| Compound | Space group | Case | Theory | Remark | Result | experimental value |
|---|---|---|---|---|---|---|
| ZnGeO3 | Pnma | - | r2SCAN | - | crystallographic density Dx 6.67 g/cm³; formation energy with respect to competing phases 100 meV/atom; energy of cohesion 4.45 eV atom⁻¹ | - |
| KAuH₂ | I4/mcm, no. 140 | - | an optimally tuned hybrid (PBE-based, with a spin-orbit correction) | - | calculated energy difference ΔEg between the smallest direct and fundamental band gaps using the optimally tuned (OT) hybrid 1.54 eV | - |
| CsNiCrF₆ | Imma, no. 74 | - | r²SCAN+U | - | cell volume per atom 15 A^3/atom | - |
| RbCaCoH₆ | F4̄3m, no. 216 | - | r2SCAN | - | net magnetic moment μ 0.0 μB/atom | - |
| AgBiOS | Pcca, no. 54 | - | r²SCAN+rVV10 | - | ΔHf -0.8 eV atom⁻¹ | - |
| CdCl2-type CoCl₂ | R3̄m, no. 166 | - | r²SCAN+U | - | crystallographic density Dx 3.25 g/cm³; formation energy with respect to competing phases -442 meV/atom | density = 3.356 g/cm³ (hexagonal, 298 K) |
| Ag3VO4 | C2 | no spin | r2SCAN | - | ΔHf -1.2 eV atom⁻¹ | - |
| RbCr₃O₈ | P3̄, no. 147 | - | r²SCAN+U | the magnetic order is undecided | maximum atomic magnetic moment μ_max 2.32 Bohr magnetons; μ_0M_s 0.19 T; energy gain of the FM state over the most stable alternative spin configuration 0.0 meV per magnetic atom | - |
| brucite Mg(OH)₂ | - | - | r²SCAN+rVV10 | - | ΔHf -1.9 eV atom⁻¹ | formation enthalpy = -924.8 kJ/mol (298.15 K, assessed experimental reference value) |
| BiAlO₃ | R3m, no. 160 | - | r2SCAN | - | bulk modulus B0 131 GPa | - |
| EuCoO3 | Pm-3m | - | PBE | - | maximum atomic magnetic moment μ_max 6.35 Bohr magnetons; μ_0M_s 0.96 T; modulus of the electron spin polarization P(EF) 89 % | - |
| LaTe₂ | P4/nmm, no. 129 | - | PBE | - | ΔHf -1.4 eV atom⁻¹ | - |